| Formula | Symmetry | System | Theory | Remark | Result | lab value |
|---|---|---|---|---|---|---|
| ScGaN2 | Pmc21 | - | DFT-HSE06 | - | E_f -1.12 eV atom⁻¹ | - |
| Sn4Sc16O19F18 | P1 | spin polarization neglected | HSE06+D3 | - | E_f -3.60 eV atom⁻¹ | - |
| Pb8Zn3F22 | P-1 | - | DFT-r2SCAN | - | theoretical density 7.81 g/cm³; energy above the lowest-energy combination of other phases 3 meV atom⁻¹; cohesive energy 3.97 eV atom⁻¹ | - |
| SnAuLi2 (111) | F-43m | - | DFT-PBE | - | specific surface energy 0.56 J/m² | - |
| NbN on six monolayers of AlN on GaN strained by −0.5%, with In in channel monolayer 4 | - | - | DFT-PBEsol | planes in order from the GaN | smallest buckling amplitude among the nitride planes 0.57 Å; depth of the 2DEG in the channel 7.77 Å | - |
| HfO2: monoclinic HfO2 with 1 N and 1 O added, in charge state −1, structure b38f01 | - | - | PBEsol | - | net change in energy since the start -0.91 eV | - |
| MgCaRb2Cl6 | I4/m | - | r2SCAN+rVV10 | - | theoretical density 2.77 g/cm³; energy above the lowest-energy combination of other phases 2 meV atom⁻¹; cohesive energy 3.81 eV atom⁻¹ | - |
| Ru: the Ru(0001) surface with 4 Cl added, structure 1875dd | - | - | PBEsol | - | net change in energy since the start -3.30 eV | - |
| GaP, doped with 10^18.5 cm⁻³ Zn, grown at 900 °C with anion share 0.5 | - | - | HSE (33% exact exchange) defect energies in mass action | - | log₁₀(p/cm⁻³) 18.34; base-10 logarithm of the compensating charge per cubic centimeter 14.8 | - |
| Ga2Ni4Ca | P42/mnm | - | DFT-r2SCAN | - | magnetization M 0.00 Bohr magnetons per atom | - |
| Al2Np | Fd-3m | - | DFT-r2SCAN | - | site magnetic moment (max.) 3.84 μ_B; μ_0M_s 0.00 T; absolute spin polarisation at the Fermi level 0.0 %; FM stabilisation energy against the most favourable competing order -164 meV per magnetic atom | ordered moment = 1.5 μB (polycrystal, for Np, neutron diffraction), saturation moment per atom = 0.533 μB (cubic, magnetization) |
| Ir4LaB4 | P42/nmc | spin polarization neglected | DFT-r2SCAN | - | theoretical density 14.18 g/cm³; cohesive energy 6.86 eV atom⁻¹; density of states at the Fermi level 0.37 per eV per atom | - |